Calculated properties

We ran RPBE on a (0001)-oriented surface of rhombohedral Rh5Cu3 (R-3m) and found that its adsorption energy of C by RPBE is 3.77 eV, its adsorption energy of CH3 by RPBE is 1.12 eV and its adsorption energy of C less that of CH3 by RPBE is 2.65 eV.
When CsAl7 (R-3m) is calculated with DFT (PBE), the formation energy is 0.08 eV/atom.
When AcAl11GeO17N2 (Cmc21) is calculated with DFT (PBEsol), the formation energy is -2.83 eV/atom.
We ran DFT (r2SCAN) on monoclinic Tl2C2O5 (C2/c) and found that its electronic permittivity by r2SCAN is 3.62.
When tetragonal Rb2BeGeO4 (I-4) is calculated with GW (G₀W₀@r2SCAN), the computed band gap is 7.12 eV.
Experimentally, BaZrS3 (Pnma) has a band gap of 1.78 eV (powder, diffuse reflectance). When GdFeO3-type barium zirconium sulfide is calculated with hybrid DFT (HSE06), the computed band gap is 1.80 eV.
We ran DFT (PBE) on cubic BaCaPt (F-43m) and found that its volume is 33.9 Å³/atom.
When rhombohedral La2Hf5Be12 (R-3m) is calculated with DFT (r2SCAN), the formation energy is -0.14 eV/atom.
When H2N–Si–O–Si(NH)–F dimers at −1.7% strain is calculated with DFT (PBE), the strain and crowding energy is 0.76 eV per dimer and the ionisation energy is 4.58 eV.
We ran DFT (PBE) on a (0001)-oriented surface of hexagonal YAuGe (P6_3mc) and found that its surface energy is 1.22 J/m2.
We ran r2SCAN+rVV10 on a (1 0 0)-oriented surface of tetragonal cadmium thiogallate (CdGa2S4) (P-42m) and found that its semilocal ionisation energy is 7.50 eV and its semilocal electron affinity is 5.16 eV.
When cubic KFe(CN)3 (Fm-3m) is calculated with r2SCAN+rVV10, the net magnetic moment is 0.00 μB/atom.